CaPbSr (Pnma, orthorhombic), start: HSE06 | GW (G0W0 from HSE06) | calculated band gap 0.80 eV
rock-salt CaS (Fm3̄m, cubic) | rev-vdW-DF2 | calculated band gap 2.28 eV [measured: band gap = 4.43 eV (NaCl type, single crystal, 2 K, indirect, X conduction band to Γ valence band)]
demicheleite-(Cl) (BiSCl) (Pnma) | HSE | calculated band gap 2.49 eV [measured: band gap = 1.89 eV (SbSI type)]
F₆LuNaTl₂ (C2/m, monoclinic) | HSE | calculated band gap 5.64 eV
AsCrO₃ (Pnma, orthorhombic) | GGA-PBE | calculated band gap 1.19 eV
Bi₂F₇Rb (C2/m, monoclinic) | DD-r2SCANH with spin-orbit coupling | calculated band gap 7.58 eV
BiCaK (P4/nmm, tetragonal) | optB86b-vdW | calculated band gap 1.01 eV
Bi₃Gd₂K₁₅ (P3̄m1, trigonal) | r²SCAN | calculated band gap 0.00 eV
BiBr3 (P63/mmc) | HSE | calculated band gap 3.56 eV
AcMoBO6 (P21), start: r²SCAN | GW (G0W0 from r2SCAN) | calculated band gap 6.21 eV
F₆K₂Si (P3̄m1, trigonal) | HSE | calculated band gap 10.01 eV [measured: F6K2Si (Fm-3m): optical gap = 9.6 eV (powder, 7.3 K, exciton peak in synchrotron VUV luminescence excitation spectrum)]
Cu₅S₄Sb (Cmc2₁, orthorhombic) | r2SCAN+rVV10 | calculated band gap 0.51 eV
Ag₁₅Mn₂O₃ (Cm, monoclinic) | r²SCAN | calculated band gap 0.00 eV
Heusler Cu2TiIn (Fm-3m) | r²SCAN | calculated band gap 0.00 eV
strontiohurlbutite (Be₂O₈P₂Sr) | r²SCAN | calculated band gap 6.55 eV
As2Te12Cl4 (C2) | HSE | calculated band gap 1.16 eV
CdK₂N₁₂ (I4̄, tetragonal) | r²SCAN | calculated band gap 3.52 eV
CaP₂Tl₂ (P6₃/mmc, hexagonal) | HSE | calculated band gap 0.00 eV
NaSiO2(OH) (P1) | optB86b-vdW | calculated band gap 4.71 eV
HfLi₂O₃ (C2/c, monoclinic) | DD-r2SCANH with spin-orbit coupling | calculated band gap 7.31 eV
Cl₆Cs₂U (P3̄m1, trigonal) | r2SCAN+rVV10 | calculated band gap 1.03 eV [measured: optical gap = 3.17 eV (single crystal, UV absorption at 200-400 nm)]
KAgAu2S2 (P-3m1) | HSE | calculated band gap 2.19 eV
Bi₂HgIn₆ (R3̄m, rhombohedral) | GGA-PBE | calculated band gap 0.00 eV
BBrO₃Pb₂ (P321, trigonal) | HSE | calculated band gap 4.28 eV [measured: band gap = 3.33 eV (UV absorption edge)]